We ran r2SCAN+rVV10 on Cs5BiO [Immm] and found that its V/N is 42.8 Å^3/atom.
When triclinic AgSeO3 [No. 2] is calculated with r2SCAN+rVV10, the V/N is 16.1 Å^3/atom.
When orthorhombic PbKCsO3 [No. 63] is calculated with DFT-r2SCAN, the V/N is 21.2 Å^3/atom.
When monoclinic MnCrScC2 [No. 12] is calculated with DFT-r2SCAN, the V/N is 11.3 Å^3/atom.
When tetragonal Bi4Ni4Zr3 [No. 121] is calculated with DFT-r2SCAN, the V/N is 21.4 Å^3/atom.
We ran r2SCAN+rVV10 on monoclinic NiP2S6 [No. 5] and found that its V/N is 20.0 Å^3/atom.
When tetragonal V2MgK2O7 [No. 136] is calculated with DFT-r2SCAN, the V/N is 16.6 Å^3/atom. Experiment gives it a volume of 16.62 Å³/atom (diffraction).
When tetragonal ZnNi4La2Sb3 [No. 115] is calculated with DFT-r2SCAN, the V/N is 19.3 Å^3/atom.